1. Hg₂Ge₂B₄O₁₁ [P1]: PBE cell volume per atom 24 Å³ per atom
2. TaCo₃ [R3̄m]: r2SCAN cell volume per atom 12 Å³ per atom [experimental value: volume = 12.21 Å³/atom (diffraction)]
3. ReAlSi [P4/nmm]: r2SCAN cell volume per atom 14 Å³ per atom
4. ThB6 [Pm-3m]: r2SCAN cell volume per atom 10 Å³ per atom [experimental value: volume = 9.94 Å³/atom (diffraction)]